DFT results

Formula	Space group	Method	Volume [Å³ per atom]	observed
C54 titanium digermanide	Fddd	SevenNet-0 (machine-learned potential)	16.2	volume = 15.97 Å³/atom (diffraction)
monoclinic InGa2AlAs4	Cm	DFT-PBE	25.0	-
trigonal Zr3Mn8Al	P3m1	DFT-PBE	13.7	-
wurtzite indium phosphide	P6_3mc	DFT-r2SCAN	25.8	InP (F-43m): volume = 25.41 Å³/atom (diffraction)
cubic CoPd3	Pm-3m	SevenNet-0 (machine-learned potential)	14.6	-
monoclinic WAsI	Pm	r2SCAN+D3(BJ)	23.6	-
orthorhombic La2CdSi	Amm2	MACE-MPA-0 (machine-learned potential)	29.0	-
monoclinic AuGaGeTe2Se2	C2	DFT-PBE	29.0	-
monoclinic Be2ZnCdO4	Pm	DFT (LDA)	9.5	-
Zr2TiSiO8	I-4m2	MACE-MPA-0 (machine-learned potential)	12.1	-
tetragonal germanium disulfide	I-42d	DFT-PBEsol	23.3	volume = 22.88 Å³/atom (diffraction)
monoclinic Bi2Sb4Se3Te6	C2/m	PET-OMat-S+D3(BJ) (machine-learned potential)	30.7	-